Simulation summary

trigonal AgCuAl in #156, +4.5% shear strain between [1-100] and [11-20] by LDA (remark: doubtful: the k-mesh, or the interpolation on it, may be too coarse) -> DOS near EF (about ±0.2 eV) 0.293 states/eV per atom
tetragonal Ru8CuAl7 in #139 by PET-OMat-S (machine-learned potential) (remark: without LO-TO splitting) -> ω_max(Γ) 342 cm^-1
tetragonal NbTaAl6 in #123, at 16 GPa by optB86b-vdW -> volume 14.3 Å³ per atom
trigonal VSn4S9Se in #156, -2.4% biaxial strain in the (0001) plane by PBE+D3(BJ) -> ε⊥ (normal to the (0001) plane) 1.940 %
tetragonal Pb2FeNbO6 in #123, -1.6% biaxial strain in the (001) plane by r²SCAN -> net magnetization 0.47 μ_B/atom
tetragonal IrNiCu4Ga4 in #99, -0.75% uniaxial strain along [001] by GGA-PBE -> DOS near EF (about ±0.2 eV) 0.431 states/eV per atom
1T-hafnium diselenide by PET-OMAD-S+D3(BJ) (machine-learned potential) -> volume 22.5 Å³ per atom
FeAlO3 in R32, at 2 GPa by GGA-PBEsol -> maximum atom-resolved spin moment 3.357 μ_B
hexagonal Ag6CS in #187 by GGA-PBEsol -> ΔHf 0.66 eV per atom
orthorhombic NdFeSnGe in #71 by GGA-PBE -> volume 21.3 Å³ per atom
zinc-blende ZrC in F-43m by GGA-PBEsol -> K0 153 GPa [observed: ZrC (cubic, Fm-3m): bulk modulus 223 GPa (polycrystal, 293 K)]
HfWO5 in Pmc21 by LDA (remark: doubtful) -> hole effective mass (harmonic mean over directions) 2.877 m0
CuAu-ordered Ga2PAs in P-4m2, +1% uniaxial strain along [001], other dimensions held by GGA-PBEsol (remark: doubtful) -> ε∞ (isotropic average) 12.46
tetragonal gallium antimonide in #123, at 1.5 GPa by PET-OMAD-S (machine-learned potential) -> min. optical phonon freq. at Γ (imag. as negative) 55.66 cm^-1
Ba6TiV5O18 in P1 by PBE+U -> a-axis lattice constant 5.745 Å, b 5.761 Å, c 14.03 Å
cubic MgZnAl4Te8 in #216 by MACE-MPA-0 (machine-learned potential) -> min. optical phonon freq. at Γ (imag. as negative) 46.77 cm^-1
Mo4GaSe8 in F-43m, +0.5% biaxial strain in the (111) plane by GGA-PBEsol (remark: doubtful: the cells may differ in a second way, such as a distortion that only some of them made, so their differences needn't come from the stated change) -> maximum atom-resolved spin moment 0.167 μ_B, elastic strain energy -2.839 meV/atom, average of the two in-plane principal stresses (tension taken as positive) -0.204 GPa
Hg5STe4 in I4/mmm by PET-MAD-S 1.6 (machine-learned potential) -> elastic stiffness constant C44 19.25 GPa
MnFeAs2O6 in Cm by GGA-PBE -> minimum first-shell distance around As 1.841 Å, maximum distance from As to its first-shell neighbors 1.872 Å
hexagonal ScAlN2 in #187, on the lattice of InAlN2 by LDA -> average nearest-neighbor distance 2.034 Å, average nearest-neighbor distance at the 5-coordinate Sc site 2.132 Å
W2Se3Te in P3m1, +2% biaxial strain in the (0001) plane by PET-OMat-S+D3(BJ) (machine-learned potential) -> volume 21.7 Å³ per atom
LiBiCl4, freestanding sheet by HSE -> theoretical lowest direct band-gap energy E_dir 4.150 eV
zinc-blende AlAs in F-43m by RPBE+D4 -> theoretical lowest direct band-gap energy E_dir 2.305 eV [observed: smallest direct gap 3.0 eV (zincblende)]
chromium vanadate-III, -1.5% uniaxial strain along [001] by HSE -> theoretical VBM–CBM gap 3.09 eV [observed: unstrained CrVO4 (orthorhombic CrVO4-type (phase III), Cmcm): band gap 2.62 eV (powder, 300 K, optical absorption)]